First-principles data

Formula, Space group, Functional, Volume [Å³ per atom], experiment
CrSi, P213, DFT-r2SCAN, 12.3, volume 12.33 Å³/atom (diffraction)
BiAlTeCl4, I-4, DFT-r2SCAN, 31.9, volume 30.81 Å³/atom (diffraction)
Zr9O2N4, "C2/m, no. 12", DFT-r2SCAN, 14.5, -
V7CoBi8O32, "P1, no. 1", DFT-r2SCAN, 13.3, -
BiCu4Al7O16, P2/m, r2SCAN+U, 10.0, -
BiCdNa, "Pnma, no. 62", DFT-PBEsol, 28.1, -
PrGeSi, "Imma, no. 74", DFT-r2SCAN, 22.3, -
Ge2TeSe, "R-3m, no. 166", r2SCAN+rVV10, 24.1, -